DFT results

When Pt4S3Se3Te2 [P3m1] (constrained to the Hf4S3Se3Te2 lattice) is calculated with WC (remark: doubtful: the gap is so narrow that the bands may be crossed or inverted), the theoretical Eg (direct) is 0.818 eV.

We ran SevenNet-l3i5 (machine-learned potential) on Ba2CdCaSe4 [P2/m] (remark: without LO-TO splitting) and found that its highest optical phonon frequency at Γ is 180 cm^-1.

We ran r2SCAN-L on Mo2Ru [P-3m1] and found that its V/N is 15.3 Å3/atom.

We ran PBEsol on GaAl6P3As4 [C2/m] and found that its θD from the mean sound velocity is 384.2 K.

When TiHfAu [P4/nmm] is calculated with SCAN, the formation energy from the elements is -0.37 eV/atom.

When Sn2Ge2S3Se [Cm] (biaxial ε∥ = -2%, (001) plane) is calculated with PBEsol, the lowest q = 0 optical phonon frequency ν_opt (minus sign if imaginary) is 31.05 cm^-1.

When Ti5TaN6 [P-3m1] is calculated with r2SCAN, the crystallographic density Dx is 7.210 g cm⁻³, the mean nearest-neighbour (NN) spacing is 2.125 Å, the a-axis lattice constant is 3.007 Å, the unit cell dimension c is 14.84 Å and the mean bond length between the Ta site and its 6 nearest neighbours is 2.182 Å.

When MgInAlTe4 [I-4] (+2% strain applied along the [100] axis) is calculated with PBEsol, the static relative permittivity is 11.1.

We ran revTPSS on KLaS2 [R-3m] (-3% uniaxial strain along [1-100]) and found that its theoretical band gap Eg is 2.59 eV. When KLaS2 (R-3m) is measured, the band gap is 3.82 eV (doped, band edge in photoluminescence excitation).

When Ga4AlAs5 [Imm2] is calculated with HLE17, the theoretical Eg (direct) is 0.895 eV. In the lab, Al0.2Ga0.8As (alloy, F-43m) shows a band gap of 1.76 eV (film, low temperature, -400 mV bias, photocurrent onset).

We ran HSE06 on Mg5CdSe6 [Cm] and found that its theoretical band gap Eg is 3.17 eV.

When GaAl3AsP2Sb [Cm] is calculated with DD-RSH-CAM, the theoretical band gap Eg is 1.23 eV.

We ran PET-OMAD-S (machine-learned potential) on W4Mo [Fmmm] (+2.4% uniaxial strain along [010]) and found that its lowest q = 0 optical phonon frequency ν_opt (minus sign if imaginary) is 72.80 cm^-1.

We ran HSE06 on Be2Cd2ZnHgS6 [Cm] and found that its formation energy from the elements is -0.74 eV/atom.

We ran PBEsol on ScRu2GeP [I4mm] and found that its lowest q = 0 optical phonon frequency ν_opt (minus sign if imaginary) is 129.9 cm^-1.

When Ge3Si5 [R3m] (-1.6% strain applied along the [0001] axis) is calculated with HSE12s, the theoretical Eg (direct) is 1.364 eV, the strain energy per atom is 3.155 meV/atom and the applied uniaxial stress (σ > 0 for tension) is -3.010 GPa.